| formula | symmetry | case | method | volume [Å³/atom] | lab value |
|---|---|---|---|---|---|
| SnGe4S4Se | R3m | - | PBE+rVV10L | 21.6 | - |
| ScGaN2 | P-4m2 | - | PBEsol | 12.8 | - |
| Zn3In2O6 | P3m1 | - | PBE+D3(BJ) | 13.0 | - |
| LaCuS2 | P21/c | external pressure of 4 GPa | PBEsol | 18.9 | LaCuS2 (P21/c) at ambient pressure: volume = 20.70 Å³/atom (diffraction) |
| SnGe3 | P3m1 | biaxial ε_∥ = +1%, (11-20) plane | GFN1-xTB (tight binding) | 26.4 | - |
| MgCdTe2 | R3m | biaxial ε_∥ = -2%, (0001) plane | PBEsol | 33.0 | - |
| wurtzite zinc telluride | - | - | MACE-MPA-0 (machine-learned potential) | 29.9 | volume = 27.59 Å³/atom (diffraction) |
| antifluorite dipotassium telluride | - | external pressure of 2 GPa | r²SCAN | 41.0 | K2Te (Fm-3m) at ambient pressure: volume = 45.15 Å³/atom (diffraction) |
| BaPd2P2 | P4/mmm | - | r²SCAN | 20.9 | - |
| B2 PdCu | - | external pressure of 6 GPa | revPBE | 13.5 | PdCu (Pm-3m) at ambient pressure: volume = 13.34 Å³/atom (diffraction) |
| Hf3TiO8 | C222 | biaxial ε_∥ = -1%, (001) plane | PBE | 13.4 | - |
| bcc elemental tantalum | - | biaxial ε_∥ = +3%, (110) plane | optB88-vdW | 18.6 | unstrained Ta (Im-3m): volume = 18.06 Å³/atom (diffraction) |